{"formula": "ordered Sn0.5Si0.25Ge0.25O2", "sg": "Pmmm", "case": "+0.5% (001) biaxial strain", "xc": "rigid-ion Morse (force field)", "volume [Å³ per atom]": 10.5}
{"formula": "ordered BaZr0.5Ti0.5O3", "sg": "P4mm", "case": "+2% (001) biaxial strain", "xc": "rigid-ion Morse (force field)", "remark": "doubtful", "volume [Å³ per atom]": 14.1}
{"formula": "BaMgHfZrO6", "sg": "Pmmm", "xc": "MACE-MPA-0 (machine-learned potential)", "volume [Å³ per atom]": 14.4}
{"formula": "rock-salt zinc telluride", "xc": "GGA-PBEsol", "volume [Å³ per atom]": 22.4, "experiment": "ZnTe (F-43m): volume 28.22 Å³/atom (diffraction)"}
{"formula": "Sc5N4P", "sg": "R-3m", "case": "+4.5% (11-20) biaxial strain", "xc": "GGA-PBE", "volume [Å³ per atom]": 13.5}
{"formula": "cubic Laves phase yttrium dialuminide", "case": "+1% (001) biaxial strain", "xc": "PW91", "volume [Å³ per atom]": 20.7}
{"formula": "ordered Mo0.25W0.75S2", "sg": "Imm2", "case": "+1.6% (001) biaxial strain", "xc": "PBE+D3(BJ)", "volume [Å³ per atom]": 17.9}
{"formula": "Hf2ZrS6", "sg": "C2/m", "case": "-1.5% (001) biaxial strain", "xc": "PET-OMat-S+D3(BJ) (machine-learned potential)", "volume [Å³ per atom]": 21.1}
{"formula": "Co3NiC2", "sg": "Pm", "case": "+1.2% biaxial strain in the (001) plane", "xc": "RPBE", "volume [Å³ per atom]": 9.6}
{"formula": "palladium", "case": "-0.5% [111] uniaxial strain", "xc": "r²SCAN", "volume [Å³ per atom]": 15.0, "experiment": "unstrained Pd (Fm-3m): volume 14.75 Å³/atom (diffraction)"}
{"formula": "ordered LiCl0.75Br0.25", "sg": "C2/m", "case": "+1.5% (001) biaxial strain", "xc": "MACE-MPA-0 (machine-learned potential)", "volume [Å³ per atom]": 18.6}
{"formula": "RuNiSi4", "sg": "R-3m", "case": "at 1.5 gigapascals", "xc": "GGA-PBEsol", "volume [Å³ per atom]": 13.8}
{"formula": "ScInO2Se", "sg": "P2/m", "xc": "GGA-PBEsol", "volume [Å³ per atom]": 16.6}
{"formula": "Ba2PbGeO6", "sg": "P4/mmm", "xc": "r²SCAN", "volume [Å³ per atom]": 13.9}
{"formula": "ordered LiTa0.5Nb0.5O3", "sg": "Fm-3m", "case": "at 10 gigapascals", "xc": "MACE-MPA-0 (machine-learned potential)", "volume [Å³ per atom]": 12.0}
{"formula": "γ-TiAl", "sg": "P4/mmm", "xc": "PET-OMAD-S (machine-learned potential)", "volume [Å³ per atom]": 15.8}